Compound & Space group & System & Method & Result & measured \\
\hline
hexagonal RbBaLuF₆ & P-6, #174 & - & HSE & mean atomic volume 15.5 Å^3/atom & - \\
Na2Rh2GaAs & P4mm & - & r²SCAN & calculated band-gap energy 0.00 eV & - \\
monoclinic VMoO₄F₂ & P2₁/m, #11 & - & r2SCAN+rVV10 & mean atomic volume 11.9 Å^3/atom & - \\
Ruddlesden–Popper Ba₃Zr₂O₇ & - & - & r²SCAN & E_form -3.47 eV atom⁻¹ & - \\
hexagonal LiBeSb & P6₃mc, #186 & - & r²SCAN & mean atomic volume 16.9 Å^3/atom & volume 16.78 Å³/atom (diffraction) \\
trigonal ZrSi₃C₄ & P3m1, #156 & - & GGA-PBE & ρ 3.89 g/cm^3; E_hull (compound itself excluded from the hull) 341 meV per atom; cohesive energy Ec 6.44 eV atom⁻¹ & - \\
rutile-type ruthenium dioxide & - & no spin & r²SCAN & incompressibility 285 GPa & RuO2 (P42/mnm): bulk modulus 270 GPa (single crystal, high-pressure single-crystal X-ray diffraction) \\
KMnO2 & Pmc21 & - & r2SCAN+U+rVV10 & ρ 4.02 g/cm^3; E_hull (compound itself excluded from the hull) 8 meV per atom & - \\
monoclinic Li₄AlSbO₆ & C2, #5 & - & r²SCAN & E_form -2.35 eV atom⁻¹ & - \\
orthorhombic Sr₂Mn₃Ti₂O₁₀ & Imm2, #44 & - & r²SCAN & E_form -2.81 eV atom⁻¹ & - \\
cubic LiIn₅Se₄S₄ & F-43m, #216 & - & r2SCAN+rVV10 & ρ 5.14 g/cm^3; cohesive energy Ec 3.52 eV atom⁻¹ & - \\
Mg2CdSb2 & P3m1 & - & r²SCAN & total magnetic moment per atom 0.00 μ_B/atom & - \\